Computed values

Compound	Space group	System	Method	Result	experiment
LiMg3Ge	P4/nmm	-	r2SCAN	width of the hyperbolic range of photon energy 0.30 eV; chroma C* 1; lightness L* 80; redness a* -1; yellowness b* 0.00; least plasma energy over polarisations 1.05 eV	-
LiBaCl<sub>3</sub>	Pm-3m	-	LDA	depth of absorption at 30.4 nm by TDDFT 92.8 nm; depth of absorption at 58.4 nm by TDDFT 6.8 nm; reflectance at 30.4 nm by TDDFT 0.57 %; reflectance at 58.4 nm by TDDFT 18.7 %; depth of absorption at 30.4 nm over that at 58.4 nm 13.6	-
Sr<sub>2</sub>Cu<sub>2</sub>Ga	P-3m1	-	isotropic Eliashberg theory in r2SCAN	superconducting temperature by isotropic Eliashberg theory in r2SCAN 0.0 K	-
CaMg<sub>2</sub>Bi<sub>2</sub>	P-3m1	-	r2SCAN+rVV10	density 5.66 g/cm³; energy above competing phases -93 meV/atom; cohesive energy 2.89 eV/atom	density = 5.8 g/cm³ (Al2CaSi2 type, direct density measurement)
KBa2Au3	P-3m1	-	r2SCAN	net moment 0.00 μB per atom	-
RbClF2	R-3m	-	r2SCAN+rVV10	volume 18.4 Å³ per atom	-
As<sub>8</sub>O<sub>11</sub>	P1	-	r2SCAN with independent particles and G0W0's gap	electronic permittivity by independent particles 3.69; Abbe number 24.7; spread of the onset of absorption between polarisations 0.74 eV; absorption coefficient at 230 nm 14.27 per μm	-
Bi<sub>2</sub>MgTe<sub>4</sub>	R-3m	-	r2SCAN+rVV10	energy of formation -0.48 eV per atom	-
LiPd<sub>2</sub>Cu	Fm-3m	-	r2SCAN	net moment 0.00 μB per atom	-
RbAs<sub>4</sub>O<sub>6</sub>Br	P6/mmm	-	the Bethe-Salpeter equation (on r2SCAN's bands)	binding energy of the lowest singlet exciton by the Bethe-Salpeter equation 0.739 eV; height of the first bright exciton above the lowest singlet 0.000 meV; separation of the lowest singlet from the first that isn't dark 0.000 meV; total oscillator strength of the first bright exciton 6.42 per nm³; best-polarised oscillator strength of the first bright exciton 9.6 per nm³; height of the lowest singlet exciton above the lowest triplet 451.6 meV	-
Tl<sub>4</sub>BSe<sub>3</sub>Cl	R3m	-	r2SCAN	net moment 0.00 μB per atom	-
Y2P4O13	C2221	-	r2SCAN	density 3.23 g/cm³; energy above competing phases 7 meV/atom; cohesive energy 6.00 eV/atom	-
Ca<sub>2</sub>YO<sub>3</sub>	C2/m	-	r2SCAN	volume 13.7 Å³ per atom	-
Cs<sub>2</sub>Au<sub>2</sub>BrCl<sub>5</sub>	I4mm	-	r2SCAN+rVV10 with independent particles and HSE06's gap	electronic permittivity by independent particles 8.11; spread of the onset of absorption between polarisations 0.76 eV; absorption coefficient at 589 nm 48.76 per μm	-
BiSBr	Pnma	-	r2SCAN+rVV10	energy of formation -0.61 eV per atom	formation enthalpy = -0.581 eV per atom (give or take 0.02, at 298 K, from decomposition pressures)
Ca<sub>3</sub>PbF<sub>8</sub>	Pm-3m	-	HSE06	static permittivity 11.1	-
BiCO2I3	R32	-	r2SCAN+rVV10	net moment 0.00 μB per atom	-
NbBe12	I4/mmm	-	r2SCAN	energy of formation -0.16 eV per atom	formation enthalpy = -29.8 kcal/mol (298 K)
Rh<sub>3</sub>Te<sub>4</sub>	C2/m	-	r2SCAN, for the best-conducting or the mean polarisation	energy of the lowest plasmon for the best-conducting or the mean polarisation 20.06 eV	-
LiBaBi<sub>2</sub>Br	P4/nmm	-	r2SCAN+rVV10	share of sunlight that a flat surface absorbs 36 %; plasmonic quality −ε1/ε2 at 633 nm 1.22; reflectance at 633 nm 63 %; transmittance of daylight through a film 10 nm thick 71 %; contrast of the reflectance between polarisations at 633 nm 57 points	-
Gd<sub>3</sub>Co<sub>7</sub>Ni<sub>2</sub>B<sub>6</sub>	Cmmm	-	PBEsol, Reuss's bound at 300 K	Reuss bulk modulus at 300 K by PBEsol 210.2 GPa	-
Bi<sub>2</sub>IBr	C2/m	-	r2SCAN+D4	binding energy of chains 206 meV/Å; binding energy of chains without the dispersion term 78 meV/Å	-
ScMoGe	P4/nmm	-	r2SCAN	calculated band gap 0.00 eV	-
NiAsP7	C2/m	-	r2SCAN+rVV10	net moment 0.00 μB per atom	-
HoPd2Si2	I4/mmm	-	r2SCAN	mean linear thermal expansion at 300 K in the full quasi-harmonic approximation by r2SCAN 12.2 10⁻⁶/K; share of the positive part of the expansion at 300 K that modes with a negative Grüneisen parameter cancel, by r2SCAN 0.0 %	-
Ni<sub>3</sub>Be<sub>2</sub>Si<sub>3</sub>	R3m	-	PBEsol	energy of formation -0.48 eV per atom	-
L12 HoAl<sub>3</sub>	-	-	r2SCAN	density 5.44 g/cm³; energy above competing phases 13 meV/atom; states at Fermi level 0.29 per eV per atom	density = 5.324 g/cm³ (cubic, X-ray density)
LiPdH	P4/mmm	-	r2SCAN	resistivity at 300 K 10.7 μΩ cm	-
Cd<sub>2</sub>SiO<sub>4</sub>	Fd-3m	carriers: electrons	PBEsol, with HSE06's band energies	electron mobility from full matrix elements, along the best axis 160 cm²/(V s); weighted electron mobility, the mobility times the density-of-states mass to the power 3/2 26 cm²/(V s); momentum relaxation time of electrons 28 fs; size of the Seebeck coefficient with 10¹⁸ electrons per cm³, by that model 290 μV/K; acoustic phonons' share of the electrons' resistance, to the nearest 5% 0.0 %; electrons' density-of-states mass on HSE06's bands 0.31 mₑ	-
Ca2SnS4	Pnma	-	r2SCAN+rVV10 with independent particles and HSE06's gap	electronic permittivity by independent particles 4.58; Abbe number 16.7; absorption coefficient at 589 nm 0.00 per μm	-
Ga<sub>2</sub>GeAs<sub>2</sub>	Cm	temperature: 300, grain: 50	Boltzmann equation in PET-MAD, on a structure that the potential relaxed and DFT didn't	mean lattice thermal conductivity at 300 K by the Boltzmann equation in a learned potential 28.61 W/(m K); lattice thermal conductivity in its best direction at 300 K by the Boltzmann equation in a learned potential 30.96 W/(m K); lattice thermal conductivity in its worst direction at 300 K by the Boltzmann equation in a learned potential 26.31 W/(m K); ratio of the best direction's lattice thermal conductivity to the worst's at 300 K by the Boltzmann equation in a learned potential 1.18; mean lattice thermal conductivity with one isotope of each element at 300 K by the Boltzmann equation in a learned potential 29.43 W/(m K); mean width of the phonons, as a share of their frequency, at 300 K by the Boltzmann equation in a learned potential 0.6 %	-
BaLa<sub>2</sub>MgO<sub>5</sub>	I4/mcm	-	r2SCAN	electronic permittivity 4.23; lowest optical vibration at Γ 70 cm⁻¹; highest vibration at Γ, with the longitudinal shift 683 cm⁻¹; mean frequency of the polar vibrations 142 cm⁻¹	-